First-principles data

| formula | space group | system | method | remark | result | measured |
|---|---|---|---|---|---|---|
| layered α-LiAlO<sub>2</sub> | - | Pb<sub>Al</sub> center, biaxial ε<sub>∥</sub> = +1% in (0001) ({111} in cubic indices), 1/13 substitution | PBEsol+D3(BJ) | doubtful: it includes the strain energy of another functional's geometry | substitution energy 8.94 eV | - |
| Au | Fm-3m | (110) surface, 22.9 Å film | DFT-r2SCAN | - | surface energy 1.13 J/m2 | Au (Fm-3m): mean surface energy = 1.41 J/m² (near melting point) |
| 4H-SiC | - | (10-10) face, 10.7 Å film with H-terminated surfaces | DFT-PBEsol | - | ionization potential 4.85 eV | - |
| chalcopyrite-type ZnGeP<sub>2</sub> | - | (110) face, 5.8 Å thin film | DFT (LDA) | - | electron affinity 5.27 eV | ZnGeP2 (I-42d): electron affinity = 3.58 eV |
| ScTaPd2Sn2 | R3m | - | DFT-PBE | - | lattice constant a 4.450 Å; lattice constant c 21.92 Å; density 8.957 g/cm³; mean distance to the nearest neighbour 2.688 Å; shortest distance between two atoms 2.648 Å | - |
| tetragonal WSi2 | I4/mmm | neutral Si-on-W antisite, 27-atom cell, W-rich | AM05 | doubtful: it includes the strain energy of another functional's geometry | formation energy 5.26 eV | - |
| BiSb3Se2Te4 | Cm | sheet, 1 layer | PBE+D3(BJ) | - | formation energy -0.14 eV/atom | - |
| ordered Sc<sub>0.5</sub>Al<sub>0.5</sub>BN<sub>2</sub> | Pm, #6 | - | DFT-r2SCAN | - | electron effective mass 1.96 m_e | - |
| zinc-blende GaP | F-43m | (110) surface, 9.6 Å film | rSCAN | - | electron affinity 4.37 eV | electron affinity = 3.74 eV ((110) face, photoemission ionisation energy less the band gap) |
| NbMoAl10 | R-3 | - | DFT-r2SCAN | - | density of states within about 0.4 eV of the Fermi level 0.209 states/eV per atom | - |
| NbWS<sub>2</sub>Se<sub>2</sub> | P3m1, #156 | neutral Vac<sub>S</sub> center (next to 3 Nb), cell size N<sub>atoms</sub> = 24 | vdW-DF-cx | - | density of states within about 0.4 eV of the Fermi level 0.302 states/eV per atom | - |
| PtS2 | P-3m1 | sheet, 4 layers | PBE+D3(BJ) | - | cleavage energy 0.62 J/m2 | - |
| YAl3Ga2N6 | Pmm2 | - | RPBE | doubtful: it includes the strain energy of another functional's geometry | formation energy -0.73 eV/atom | - |
| β-GaS | P6<sub>3</sub>/mmc, #194 | sheet, number of layers: 1 | revPBE+D3(BJ) | - | electron effective mass 0.52 m_e | - |
| LaCuOSe | P4/nmm, #129 | (100) face, 6.0 Å thin film | DFT-PBEsol | - | electron affinity 2.35 eV | - |
| SrMn<sub>2</sub>As<sub>2</sub> | P-3m1, #164 | neutral Vac<sub>Mn</sub> center, cell size N<sub>atoms</sub> = 30 | DFT-PBEsol | not the ground state | density of states within about 0.4 eV of the Fermi level 0.768 states/eV per atom; spin polarisation near the Fermi level -8.32 %; net spin moment of the cell 26.37 μB; largest spin moment on one atom 2.811 μB | - |
| Li<sub>2</sub>CN<sub>2</sub> | I4/mmm, #139 | (100) face, 5.6 Å thin film | PBE0@PBE | - | ionization potential 6.07 eV | - |
| TiMoPt2Ni2 | Cm | (010) surface, 6.8 Å film | DFT-r2SCAN | - | density of states within about 0.2 eV of the Fermi level 0.997 states/eV per atom | - |
| ordered RbH<sub>2</sub>Zn<sub>0.5</sub>Cd<sub>0.5</sub>OI<sub>3</sub> | P1, #1 | - | MACE-MPA-0 (machine-learned potential) | - | bulk modulus 6 GPa | - |
| Ti<sub>2</sub>NbN<sub>3</sub> | P-3m1, #164 | - | MACE-MPA-0 (machine-learned potential) | - | shear modulus (Hill average) 143.9 GPa; Young's modulus (Hill average) 366.7 GPa; elastic constant C11 462.1 GPa; elastic constant C12 164.6 GPa; elastic constant C13 205.7 GPa; elastic constant C33 364.6 GPa | - |
| ordered PtGe<sub>0.5</sub>Si<sub>0.5</sub> | P2<sub>1</sub>, #4 | (001) face, 5.4 Å thin film | DFT-PBEsol | - | surface energy 0.83 J/m2 | - |
| TiMoFe<sub>2</sub> | P4/mmm, #123 | - | EAM (force field) | - | bulk modulus 166 GPa | - |
| GaAlP2 | R3m | - | DFT-PBE | - | formation energy -0.52 eV/atom | - |
| γ′-NbCo<sub>3</sub> | - | (111) face, 10.3 Å thin film | DFT-PBE | doubtful: it includes the strain energy of another functional's geometry | surface energy 2.62 J/m2 | - |